r²SCAN+rVV10 gives GeTeSe (Cc) a bulk elastic modulus of 19 GPa.
r²SCAN predicts that ThHfSi2O8 (I-4m2) has an enthalpy of formation of -3.5 eV/atom.
r²SCAN gives AgTi2O5 (Cmcm) a shear modulus μ of 25 GPa and a modulus of elasticity in tension of 72 GPa.
r²SCAN predicts that SiO2 (silica) (I-43m) has a cell volume per atom of 19 Å3/atom. Experiment gives SiO2 (P3221) a volume of 12.56 Å³/atom (diffraction).